Compound, Space group, Case, Theory, Remark, Result, experiment
wurtzite CdTe, P63mc, -0.8% biaxial strain in the (0001) plane, WC, -, average volume per atom 34 Å³/atom, unstrained CdTe (F-43m): volume = 34.01 Å³/atom (diffraction)
TaPtSe4, P2/m, -, revPBE, doubtful: it includes the strain energy of another functional's geometry, heat of formation -0.4 eV per atom, -
Ba2MnVO6, P4/mmm, -, AM05+U, -, magnetic moment per atom 0.4 μB per atom, -
Ge2 Nb1 Si2 Ti3, Pmmm, -, DFT (r2SCAN), -, density of electronic states g(E) within roughly 0.2 eV on either side of the Fermi level 0.542 states/eV per atom, -
ordered In0.5Ga0.5As, P3m1, -, PBE0, -, computed lowest direct band-gap energy E_dir 1.002 eV, "In0.5Ga0.5As (alloy, F-43m): band gap = 0.81 eV"
breithauptite (NiSb), P63/mmc, -, DFT-PBEsol, without LO-TO splitting, highest optical phonon frequency at Γ 263 1/cm, -
Cd1 Mo1 O6 Se1, -, "isolated sheet, -3% biaxial strain in its plane", DFT-PBEsol, -, strain energy 13.99 meV/atom; mean in-plane 2D stress (positive = tensile) -4.602 N/m, -
B2 In1 N2 P1, Amm2, -, rVV10, -, conduction-band effective mass 0.39 m_0, -
Co6 Mo1 Ta1, P-6m2, -, DFT-PBEsol, -, heat of formation -0.2 eV per atom, -
clinoenstatite (MgSiO3), P21/c, +2.25% shear strain between [010] and [001], rigid-ion Morse (force field), -, strain energy 1.166 meV/atom; shear stress 1.544 GPa, -
Mg1 S8 Y4 Zn1, F-43m, +0.75% uniaxial strain along [111], DFT (r2SCAN), -, computed bandgap energy 1.6 eV, -
FeCo2CSn, P4/mmm, +1.5% biaxial strain in the (001) plane, DFT (r2SCAN), -, magnetic moment per atom 0.8 μB per atom, -
Co2 Ta1, Fd-3m, -, EAM (force field), -, average volume per atom 13 Å³/atom, volume = 12.59 Å³/atom (diffraction)
MgCdZnS3, P3m1, -, WC, -, harmonic average of the effective mass of holes over crystal directions 0.446 m_0, -
ordered Hf0.5Zr0.5Nb2, F-43m, on the lattice of HfZrW4, DFT-PBEsol, -, density of electronic states g(E) within roughly 0.2 eV on either side of the Fermi level 1.545 states/eV per atom, -
Al1 In1 N4 Y2, P3m1, -, PET-OMat-S (machine-learned potential), -, average volume per atom 16 Å³/atom, -